Simulation summary

HSEsol+SOC gives the (110) surface of La2Ni2Ga [Cmmm] (11.3 Å film) a computed band gap of 0.00 eV.
HSE06 gives intermetallic SrMg₂InSn(100) surface [I4mm] (4.7 Å film) a computed band gap of 0.00 eV.
HSE06 gives Ti13Ni2 [P-1] a computed band gap of 0.00 eV.
PBEsol gives the (11-20) surface of CoPd4Ni3 [P3m1] (5.3 Å film) a computed band gap of 0.00 eV.
HSE06 predicts that ZrMo₃Hf₂Ta₂C₄N₄ [C2/m] has a computed band gap of 0.00 eV.
PBEsol predicts that HfZrN2O [I4mm] (remark: doubtful: it relaxed to a cell whose proportions differ from the given one's by over 8%) has a computed band gap of 1.67 eV.
r²SCAN gives Hg₅SeTe₄(010) surface [Cm] (6.8 Å film) a computed band gap of 0.95 eV.
HSE06 gives the (001) facet of gold tin germanide Au₃Sn₂Ge₂ [C2/m] (12.5 Å film) a computed band gap of 0.00 eV.
HSEsol predicts that intermetallic BaZn₂AlGa₄ [Immm] has a computed band gap of 0.00 eV.
PBEsol gives intermetallic Sc₄Au₃In(11-20) surface [R-3m] (4.8 Å film) a computed band gap of 0.00 eV.
r2SCAN+rVV10 gives a sheet of o-SiP₂ [Pnma] (3 layers) a computed band gap of 1.55 eV. When bulk SiP2 (Pnma) is measured, the optical gap is 2.06 eV (5.5 K, A-exciton photoluminescence).
HSE06 predicts that Al₂B₂P₃As [P3m1] has a computed band gap of 0.68 eV.
HISS predicts that Co4PdNi [Amm2] has a computed band gap of 0.00 eV.
HSE06+D3(BJ) predicts that NbMoSe₃Te [Imm2] has a computed band gap of 0.00 eV.
HSE06 predicts that a (100) film of Ag2Sn (about 7 Å thick) has a computed band gap of 0.00 eV.
HISS predicts that intermetallic Ca₄YIn₅(110) surface [P4/mmm] (5.4 Å film) has a computed band gap of 0.00 eV.